{"compound": "Cs2KSb", "space_group": "F-43m", "method": "HSE06", "computed direct band gap [eV]": 1.62}
{"compound": "RbMnBi", "space_group": "P4/nmm", "method": "r2SCAN+rVV10", "electron band mass [m₀]": 0.15}
{"compound": "BaMn2Sb2", "space_group": "P-3m1", "method": "r2SCAN", "net spin moment [μB per atom]": 0.00}
{"compound": "ReAl4", "space_group": "Im-3m", "method": "r2SCAN", "density ρ [g/cc]": 5.03, "E_coh per atom [eV per atom]": 4.50, "total density of states (TDOS) at E_F [per eV per atom]": 0.429, "experimental value": "ReAl4 (phase not stated): density 6.485 g/cm³ (X-ray)"}
{"compound": "demicheleite-(I) (BiSI)", "space_group": "Pnma", "method": "rev-vdW-DF2", "V/N [Å³ per atom]": 33.6, "experimental value": "volume 29.62 Å³/atom (diffraction)"}
{"compound": "TlOCl", "space_group": "Pmmn", "method": "HSE06+D3", "net spin moment [μB per atom]": 0.00}
{"compound": "Ta4SiP", "space_group": "P4/mcc", "method": "r2SCAN", "ΔH_f [eV per atom]": -0.65}
{"compound": "K2Be2O3", "space_group": "P-1", "method": "r2SCAN", "remark": "without LO-TO splitting", "ω_max(Γ) [cm^-1]": 1176}
{"compound": "layered perovskite Li2SrTa2O7", "space_group": "I4/mmm", "method": "an optimally tuned hybrid (PBE-based)", "tuned short-range Hartree–Fock exchange fraction [%]": 24.6, "Wannier spread Ω of the orbital used for tuning [Å²]": 1.21}
{"compound": "MgRh2Tl", "space_group": "Fm-3m", "method": "anisotropic Eliashberg theory in PBEsol", "anisotropic Eliashberg T_c [K]": 0.0}
{"compound": "Cs2Mo3As3", "space_group": "P-6m2", "method": "a learned potential, Reuss's bound at 300 K, on a structure that the potential relaxed and DFT didn't", "Reuss bulk modulus at 300 K from a machine-learning interatomic potential [GPa]": 35}
{"compound": "HfZrGe", "space_group": "I4/mmm", "method": "r2SCAN", "net spin moment [μB per atom]": 0.00}